Calculated properties

We ran DFT (PBEsol) on LaYO3 (lanthanum yttrium oxide) (No. 167) (at 3 GPa) and found that its direction-averaged hole mass m_h (harmonic mean) is 0.922 mₑ.

We ran EAM (force field) on B2 TiCu (Pm-3m) (started as P4/mmm) and found that its energy relative to the P3m1 phase is -193.9 meV/atom.

When KTlCr2F6 (No. 225) (biaxially strained by +3% in the (001) plane, cell otherwise fixed) is calculated with DFT (PBEsol), the magnetic moment per atom is 0.80 Bohr magnetons per atom.

We ran revPBE on MgTl2C2 (No. 164) and found that its E_form is 1.28 eV/atom.

When CuIn2SnO6 (No. 187) (at 20 GPa) is calculated with r2SCAN+rVV10, the magnetic moment per atom is 0.12 Bohr magnetons per atom.

We ran GFN1-xTB (tight binding) on 2H-aluminum phosphide (remark: without LO-TO splitting) and found that its highest-frequency Γ mode without LO–TO splitting is 372 cm-1.

When InB6N7 (No. 42) is calculated with GFN1-xTB (tight binding), the atomic volume is 10.3 A^3/atom.

When Ga4P2AsSb (No. 6) is calculated with DFT (PBE) (remark: without LO-TO splitting), the highest-frequency Γ mode without LO–TO splitting is 336 cm-1.

When HfWO5 (No. 31) (uniaxially strained by -2.4% along [100]) is calculated with DFT (PBE), the elastic strain energy is 6.487 meV/atom and the tension-positive uniaxial stress is -5.764 GPa.

We ran HSE06@PBE on CdHgS2 (P3m1) (+2% uniaxial strain along [0001]) and found that its computed bandgap energy is 1.09 eV.

We ran DFT-LDA on Ga2Al3As4Sb (No. 160) (remark: doubtful: it includes the strain energy of another functional's geometry) and found that its E_form is -0.31 eV/atom.

When TiSi (titanium monosilicide) (No. 221) (at 1.5 GPa) is calculated with DFT (PBE), the N(E) within ~0.2 eV of E_F is 1.575 states/eV per atom and the ⟨v_F⟩ is 2.558 10⁵ m/s.

When HfZr2TiSe8 (No. 10) is calculated with rev-vdW-DF2, the N(E) within ~0.4 eV of E_F is 0.230 states/eV per atom.

When CuAu-ordered GaP0.5As0.5 is calculated with GW (G0W0 from PBE), the computed bandgap energy is 1.67 eV. In experiments on GaP0.5As0.5 (alloy, F-43m), the band gap is 2.0 eV (300 K).

When Ga3O4 (Fd-3m) (+0.8% uniaxial strain along [001]) is calculated with GFN1-xTB (tight binding), the atomic volume is 11.8 A^3/atom.

When ordered In0.75Ga0.25Se (No. 156) (uniaxially strained by +1.2% along [1-100]) is calculated with PBE+D3(BJ), the a is 3.995 angstrom, the c-axis lattice parameter is 16.55 angstrom, the mass per unit volume is 5.341 g/cc, the average nearest-neighbor distance ⟨d_NN⟩ is 2.617 angstrom, the distance from indium to the closest atom in its first coordination shell is 2.628 angstrom and the largest In–ligand distance in the first coordination shell is 2.791 angstrom.